Q: What does DFT-HSE06 give for HgMg2S2Se (R3m, no. 160)?
A: The calculated band gap is 1.6 eV.

Q: What does DFT-HSE06 give for purple gold (AuAl2) (-2% uniaxial strain parallel to [110])?
A: The calculated band gap is 0.0 eV.
Experimentally, unstrained AuAl2 (Fm-3m) has a band gap of 0 eV (a metal, no gap).

Task: estimate the DFT (LDA) result for Ru2RhNi2Ga5 (R-3m, no. 166).
Answer: calculated band gap 0.0 eV

Q: What does DFT-HSE06 give for Sb3Cl14Br (I4/m, no. 87) (in the P3Cl14Br lattice)?
A: The calculated band gap is 1.5 eV.

Task: estimate the DFT-HSE06 result for Pt2CoPdNi4Si4 (Pmm2, no. 25).
Answer: calculated band gap 0.0 eV

Q: What does r2SCAN+D3(BJ) give for LaSeF (P63/mmc, no. 194) (under biaxial strain of +2% in the (0001) plane)?
A: The calculated band gap is 2.0 eV.
In experiments on unstrained LaSeF (P63/mmc), the band gap is 2.81 eV (powder, diffuse reflectance).

Task: estimate the DFT-PBEsol result for Pd6Si (P4/mmm) (at 2 GPa).
Answer: calculated band gap 0.0 eV

Task: estimate the WC result for Ca3Zn2Ga (P-3m1, no. 164) (under biaxial strain of -0.5% in the (10-10) plane).
Answer: calculated band gap 0.0 eV

Task: estimate the DFT-PBEsol result for Cu2CdSnS4 (Pmm2, no. 25).
Answer: calculated band gap 0.0 eV
When Cu2CdSnS4 (stannite, I-42m) is measured, the band gap is 1.24 eV (300 K, direct, average or recommended value).

Task: estimate the DFT-r2SCAN result for LiNiO2 (I41/amd, no. 141).
Answer: calculated band gap 0.0 eV
When LiNiO2 (R-3m) is measured, the band gap is 0.4 eV (powder).

Task: estimate the WC result for Zr2Pb (I4/mcm).
Answer: calculated band gap 0.0 eV

Q: What does r2SCAN+D3(BJ) give for F (Fmmm, no. 69)?
A: The calculated band gap is 2.9 eV.

Task: estimate the PBEsol+SOC result for Ir12Co2Ni (I4/m, no. 87) (under biaxial strain of -0.8% in the (001) plane).
Answer: calculated band gap 0.0 eV

Task: estimate the DFT-PBEsol result for beta-SnS (under biaxial strain of +2% in the (010) plane).
Answer: calculated band gap 0.5 eV
Experimentally, unstrained SnS (Pnma) has a band gap of 1.01 eV (powder, diffuse reflectance spectroscopy).

Task: estimate the DFT-HSE06 result for RuNi2Pt2Pd (P4/mmm, no. 123) (under biaxial strain of -2% in the (001) plane).
Answer: calculated band gap 0.0 eV

Task: estimate the DFT-HSE06 result for InGaPAs (Pmm2, no. 25) (under biaxial strain of +0.8% in the (001) plane).
Answer: calculated band gap 1.1 eV

Task: estimate the HSE06+D3(BJ) result for C10H6S2 (P-1, no. 2) (under 1 GPa pressure).
Answer: calculated band gap 3.0 eV

Q: What does DFT-HSE06 give for Cr6O (P-31m, no. 162)?
A: The calculated band gap is 0.0 eV.

Task: estimate the DFT-HSE06 result for InAl5P2As4 (P3m1) (-1.5% biaxial strain in the (0001) plane).
Answer: calculated band gap 1.2 eV

Task: estimate the optPBE-vdW result for Sr2TiNbO6 (I4/m, no. 87).
Answer: calculated band gap 0.0 eV

Q: What does DFT-HSE06 give for YAgO3 (R-3c, no. 167) (in the YCuO3 lattice)?
A: The calculated band gap is 0.0 eV.

Task: estimate the DFT-HSE06 result for Ag3NbSeTe3 (R3m, no. 160).
Answer: calculated band gap 1.7 eV

Task: estimate the r2SCAN+D3(BJ) result for C6H11NO2 (Pna21).
Answer: calculated band gap 5.3 eV

Q: What does DD-RSH-CAM give for Al4CO4 (Cmc21, no. 36) (sheared by +2.25% between the [010] and [100] axes)?
A: The calculated band gap is 6.5 eV.

Task: estimate the rMS-RPBEl result for Ba4SiGe3 (Cm).
Answer: calculated band gap 0.0 eV

Q: What does DSH give for InSeF (C2/m, no. 12)?
A: The calculated band gap is 2.4 eV.

Task: estimate the evGW0@r2SCAN result for HgScAlSe2Te2 (C2, no. 5).
Answer: calculated band gap 2.0 eV

Task: estimate the HISS+SOC result for GaSiGe2C3N (Pm, no. 6).
Answer: calculated band gap 3.7 eV

Task: estimate the DFT-HSE06 result for MnRu4Pb3 (I4/mmm, no. 139) (under biaxial strain of +1.6% in the (001) plane).
Answer: calculated band gap 0.0 eV

Task: estimate the DFT-PBEsol result for Zn2In3MnS8 (R-3m).
Answer: calculated band gap 0.0 eV

Task: estimate the DFT-r2SCAN result for K3AsP2 (C2/c) (+1.6% uniaxial strain along [100]).
Answer: calculated band gap 0.8 eV

Task: estimate the PBEsol+DMFT result for BaVCoP2 (I-4m2, no. 119) (under 1.5 GPa pressure).
Answer: calculated band gap 0.0 eV